{"compound": "ErPt2", "space_group": "Fd-3m, No. 227", "experiment": "a = 7.575 Å (diffraction)", "method": "rVV10", "a [Å]": 7.732}
{"compound": "Hf2InC MAX phase", "space_group": "P63/mmc", "experiment": "a = 3.31 Å (powder, X-ray diffraction)", "method": "RPBE", "a [Å]": 3.349, "c-axis length [Å]": 15.004}
{"compound": "Ba2GdInSe5", "space_group": "Cmc2_1, No. 36", "experiment": "a = 4.269, b = 18.79, c = 13.269 Å (153 K, diffraction, on the paper's own axes)", "method": "PBE", "a [Å]": 4.321, "b-axis lattice constant [Å]": 19.174, "c-axis length [Å]": 13.458}
{"compound": "orthorhombic CaCl2", "space_group": "Pnnm, No. 58", "experiment": "a = 6.24, c = 4.2 Å (on the paper's own axes)", "method": "optB88-vdW", "a [Å]": 6.167, "b-axis lattice constant [Å]": 6.478, "c-axis length [Å]": 4.126}
{"compound": "Cs2In2(Te4O10)(TeO3)2", "space_group": "P-1", "method": "r²SCAN+rVV10", "a [Å]": 5.806, "b-axis lattice constant [Å]": 7.705, "c-axis length [Å]": 11.281, "unit cell angle ∠(b, c) [deg]": 79.61, "β angle [deg]": 89.35, "angle between the a and b axes [deg]": 68.94}
{"compound": "SrMgSnSe4", "space_group": "Fdd2, No. 43", "experiment": "a = 21.76, b = 21.858, c = 13.406 Å (293 K, diffraction, on the paper's own axes)", "method": "PBE0", "a [Å]": 21.936, "b-axis lattice constant [Å]": 22.158, "c-axis length [Å]": 13.472}
{"compound": "hexagonal FeGe", "space_group": "P6/mmm", "experiment": "a = 5.002, c = 4.055 Å (hexagonal B35 (CoSn type))", "method": "revTPSS", "a [Å]": 4.884, "c-axis length [Å]": 4.020}
{"compound": "tetragonal BiOCl", "space_group": "P4/nmm, No. 129", "experiment": "a = 3.891, c = 7.369 Å (PbFCl type, 299 K)", "method": "HSEsol", "a [Å]": 3.848, "c-axis length [Å]": 7.435}
{"compound": "C15 LaIr2", "experiment": "a = 7.688 Å (C15 Cu2Mg type)", "method": "PBEsol", "a [Å]": 7.637}
{"compound": "Li3N", "space_group": "P6/mmm", "experiment": "a = 3.648, c = 3.875 Å (293 K, powder X-ray diffraction)", "method": "LDA", "a [Å]": 3.543, "c-axis length [Å]": 3.786}
{"compound": "Bi2O2Se", "space_group": "I4/mmm, No. 139", "experiment": "a = 3.88, c = 12.16 Å (tetragonal layered)", "method": "vdW-DF-cx", "a [Å]": 3.885, "c-axis length [Å]": 12.174}
{"compound": "Pd(IO3)2", "space_group": "Pbca", "experiment": "a = 5.839, b = 6.037, c = 15.071 Å (293 K, diffraction, on the paper's own axes)", "method": "rev-vdW-DF2", "a [Å]": 5.771, "b-axis lattice constant [Å]": 6.003, "c-axis length [Å]": 15.154}
{"compound": "Cu3Au-type HfRh3", "experiment": "a = 3.912 Å (experimental value quoted from earlier work)", "method": "PBE", "a [Å]": 3.946}
{"compound": "KSb5S8", "space_group": "Pc", "method": "LDA", "a [Å]": 8.002, "b-axis lattice constant [Å]": 19.038, "c-axis length [Å]": 11.618, "β angle [deg]": 131.08}
{"compound": "InSb2Se4Br", "space_group": "C2/m, No. 12", "experiment": "a = 20.772, b = 4.002, c = 11.939 Å (293 K, X-ray diffraction, on the paper's own axes)", "method": "r²SCAN+D3", "a [Å]": 20.915, "b-axis lattice constant [Å]": 4.003, "c-axis length [Å]": 12.062, "β angle [deg]": 118.57}
{"compound": "D019 YAl3", "space_group": "P63/mmc", "experiment": "a = 6.276, c = 4.582 Å", "method": "r²SCAN0", "a [Å]": 6.257, "c-axis length [Å]": 4.617}
{"compound": "cerussite (PbCO3)", "space_group": "Pnma, No. 62", "experiment": "a = 6.141, b = 5.179, c = 8.492 Å (diffraction, on the paper's own axes)", "method": "BLYP", "a [Å]": 6.445, "b-axis lattice constant [Å]": 5.291, "c-axis length [Å]": 8.642}
{"compound": "BiNbO4", "space_group": "Pnna, No. 52", "experiment": "a = 5.683, b = 11.717, c = 4.985 Å (diffraction, on the paper's own axes)", "method": "PBE0", "a [Å]": 5.707, "b-axis lattice constant [Å]": 11.720, "c-axis length [Å]": 5.013}
{"compound": "Re3B", "space_group": "Cmcm, No. 63", "experiment": "a = 2.89, b = 9.313, c = 7.258 Å (diffraction, on the paper's own axes)", "method": "PBEsol", "a [Å]": 2.881, "b-axis lattice constant [Å]": 9.329, "c-axis length [Å]": 7.268}
{"compound": "BaCuB2O5", "space_group": "C2", "experiment": "a = 6.485, b = 9.165, c = 3.971 Å (on the paper's own axes)", "method": "r²SCAN+rVV10", "a [Å]": 6.475, "b-axis lattice constant [Å]": 9.129, "c-axis length [Å]": 3.941, "β angle [deg]": 96.16}
{"compound": "KLuW2O8", "space_group": "C2/c, No. 15", "experiment": "a = 10.576, b = 10.214, c = 7.487 Å (single crystal, single-crystal X-ray diffraction, on the paper's own axes)", "method": "HSE06", "a [Å]": 10.715, "b-axis lattice constant [Å]": 10.288, "c-axis length [Å]": 7.499, "β angle [deg]": 131.08}
{"compound": "Heusler Rh2CuSn", "experiment": "a = 6.146 Å (Heusler)", "method": "BEEF-vdW", "a [Å]": 6.251}
{"compound": "delafossite CuAlO2", "space_group": "R-3m, No. 166", "experiment": "a = 2.857, c = 16.939 Å (delafossite)", "method": "r²SCANh", "a [Å]": 2.841, "c-axis length [Å]": 16.901}
{"compound": "Na2In2SiS6", "space_group": "Cc, No. 9", "method": "rev-vdW-DF2", "a [Å]": 12.071, "b-axis lattice constant [Å]": 7.796, "c-axis length [Å]": 12.282, "β angle [deg]": 108.58}
{"compound": "cassiterite (SnO2)", "experiment": "a = 4.737, c = 3.186 Å (rutile, low temperature)", "method": "HSE06", "a [Å]": 4.755, "c-axis length [Å]": 3.189}
{"compound": "ScCu2", "space_group": "I4/mmm, No. 139", "method": "r2SCAN", "a [Å]": 3.269, "c-axis length [Å]": 8.327}
{"compound": "CdCl2-type NiCl2", "space_group": "R-3m", "experiment": "a = 3.48 Å", "method": "r²SCAN+U+rVV10", "a [Å]": 3.467, "c-axis length [Å]": 17.231}
{"compound": "TlBiS2", "space_group": "R-3m", "experiment": "a = 4.15 Å (rhombohedral, hexagonal axes)", "method": "vdW-DF2", "a [Å]": 4.282, "c-axis length [Å]": 22.906}
{"compound": "Cs2ZnSn3Se8", "space_group": "P2_12_12_1, No. 19", "experiment": "a = 7.815, b = 12.653, c = 18.375 Å (293 K, diffraction, on the paper's own axes)", "method": "r²SCAN+rVV10", "a [Å]": 7.833, "b-axis lattice constant [Å]": 12.569, "c-axis length [Å]": 18.417}
{"compound": "Be2(BO3)(OH)", "space_group": "Pbca, No. 61", "experiment": "a = 4.436, b = 9.654, c = 12.347 Å (diffraction, on the paper's own axes)", "method": "RPBE", "a [Å]": 4.498, "b-axis lattice constant [Å]": 10.106, "c-axis length [Å]": 12.505}
{"compound": "WAl4", "space_group": "Cm, No. 8", "method": "HSE06+D3", "a [Å]": 5.171, "b-axis lattice constant [Å]": 17.471, "c-axis length [Å]": 5.131, "β angle [deg]": 99.68}
{"compound": "NaSi3BO8", "space_group": "P-1, No. 2", "experiment": "a = 7.839, b = 12.373, c = 6.807 Å (triclinic feldspar, B ordered in T1o, single crystal, 300 K, C-1 setting, single-crystal X-ray diffraction, on the paper's own axes)", "method": "PBEsol", "a [Å]": 6.839, "b-axis lattice constant [Å]": 7.218, "c-axis length [Å]": 7.473, "unit cell angle ∠(b, c) [deg]": 115.06, "β angle [deg]": 100.79, "angle between the a and b axes [deg]": 107.04}